Task: estimate the GGA-PBEsol result for a (110) slab of PtSr2H6 (space group Cmce) (10.3 Å thick film).
Answer: γ_surf 0.68 J/m^2

Task: estimate the r²SCAN result for a (10-10) slab of BiInO2 (space group P6_3/mmc) (14.5 Å thick film).
Answer: WF 4.12 eV

Q: What does MACE-MPA-0 (machine-learned potential) give for fcc Ni?
A: The bulk modulus B is 216 GPa.
When it is measured, the bulk modulus is 190 GPa (fcc).

Q: What does r²SCAN give for a neutral gallium vacancy (site 6 of 6) in AlGa6AsSb6 (space group R3m) (calculated in a cell of 42 atoms)?
A: The mean outward displacement of first-shell atoms from the defect site is -0.267 Å and the displacement d_max of the most displaced host atom is 0.286 Å.

Task: estimate the HSE result for hydrogen on the oxygen site in wakefieldite (VYO4) (sublattice concentration 1/24).
Answer: calculated widest DOS gap near the Fermi level E_F 2.378 eV, calculated energy of the lowest unoccupied state relative to the highest occupied state 1.906 eV, total magnetization of the cell 1 Bohr magnetons and max. atomic spin moment m_s 0.898 Bohr magnetons
Experimentally, undoped VYO4 (zircon, I41/amd) has a band gap of 3.8 eV (single crystal, optical absorption and reflectance).

Q: What does rev-vdW-DF2 give for a (110) slab of AlInS2 (space group C2/m) (15.2 Å thick film)?
A: The calculated minimum direct band gap is 0.835 eV.

Q: What does r²SCAN give for Ca2ZnGa4Al3 (space group C222)?
A: The electronic density of states near the Fermi level (within about 0.4 eV) is 0.205 states/eV per atom.

Q: What does HSE give for PdPt2Co (space group R-3m)?
A: The electronic density of states near the Fermi level (within about 0.2 eV) is 0.407 states/eV per atom, the spin polarization P close to the Fermi level is -21.88 % and the max. atomic spin moment m_s is 2.329 Bohr magnetons.

Task: estimate the r²SCAN result for a (100) slab of AlZn2BaGe (space group I4mm) (6.7 Å thick film).
Answer: γ_surf 0.86 J/m^2

Q: What does GGA-PBEsol give for Mg3Si2 (space group P4_32_12)?
A: The lowest q = 0 optical phonon frequency ν_opt (minus sign if imaginary) is 76.20 cm-1.

Q: What does r²SCAN give for InGaAlN3 (space group Cc)?
A: The ΔE_f is -0.78 eV per atom.

Q: What does PBEsol+DMFT give for AuCo4Ti (space group F-43m)?
A: The calculated band gap is 0.00 eV.

Q: What does GGA-PBEsol give for Pd8Cr (space group I4/mmm)?
A: The V/N is 14.3 Å³ per atom.

Q: What does GGA-PBEsol give for PbBaCl4 (space group P4/mmm)?
A: The V/N is 29.5 Å³ per atom.

Q: What does HSE give for Hg2Ca3P4 (space group C2/m)?
A: The V/N is 22.3 Å³ per atom.

Q: What does vdW-DF3-opt2 give for a (010) slab of V3Ti2Si4 (space group P2_1/c) (12.8 Å thick film)?
A: The calculated band gap is 0.00 eV.

Task: estimate the HSE result for a (100) slab of CaBa2S3 (space group Immm) (4.3 Å thick film).
Answer: VBM depth below vacuum 4.69 eV

Q: What does GGA-PBEsol give for LaZnGe2 (space group Cmcm)?
A: The V/N is 20.8 Å³ per atom.

Task: estimate the r²SCAN result for a (11-20) slab of PtLa2Se (space group P6_3/mmc) (6.2 Å thick film).
Answer: EA 2.66 eV

Task: estimate the PBEsol+DMFT result for a two-dimensional crystal of TiP2S6 (space group R3) (1 layer thick).
Answer: calculated band gap 1.41 eV

Task: estimate the r2SCAN+SOC result for a neutral nitrogen-on-carbon antisite defect in ZrHf2C2N (space group P-3m1) (24-atom supercell, referenced to the pure elements) (remark: doubtful: it includes the strain energy of another functional's geometry).
Answer: formation energy E_f -1.71 eV

Task: estimate the PET-OMat-S (machine-learned potential) result for a (010) slab of CoV5 (space group Cmmm) (6.1 Å thick film).
Answer: γ_surf 2.92 J/m^2

Q: What does r²SCAN give for a (010) slab of SnSi8C (space group Cm) (5.6 Å thick film)?
A: The mean nearest-neighbour distance is 2.168 Å, the film thickness measured between the outermost atomic centers is 4.714 Å and the closest atom–atom distance is 1.830 Å.

Q: What does rev-vdW-DF2 give for the (100) surface of D022 NbAl3 (space group I4/mmm) (5.7 Å film) (remark: doubtful: it includes the strain energy of another functional's geometry)?
A: The γ_surf is 2.21 J/m^2.

Q: What does r2SCAN+rVV10 give for Co substituting for Si (site 1 of 3) in open-framework Si (Si24) (space group Cmcm) (1 in 60)?
A: The energy of substitution is 2.23 eV.

Task: estimate the GGA-PBEsol result for the (100) surface of YbCeSe3 (space group Cmcm) (8.0 Å film).
Answer: mean nearest-neighbour distance 2.766 Å, film thickness measured between the outermost atomic centers 6.615 Å and closest atom–atom distance 2.712 Å

Q: What does GGA-PBEsol give for CdMgSSe (space group P4/mmm)?
A: The V/N is 20.1 Å³ per atom.

Task: estimate the rev-vdW-DF2 result for a (110) slab of Ag2Ca3Ba2 (space group C2/m) (8.4 Å thick film).
Answer: WF 2.64 eV

Q: What does SCAN give for the (11-20) surface of AlGeP (space group P3m1) (9.8 Å film)?
A: The VBM depth below vacuum is 5.26 eV.

Q: What does GGA-PBEsol give for AuAg3Pd2Cr2 (space group Fmmm)?
A: The calculated band gap is 0.00 eV.

Q: What does r²SCAN give for a (11-20) slab of SnTi4PN2 (space group P-6m2) (4.7 Å thick film)?
A: The γ_surf is 1.76 J/m^2.

Q: What does r2SCAN+D3(BJ)+SOC give for a sheet of Ta2Se (space group P4/nmm) (3 layers)?
A: The WF is 3.68 eV.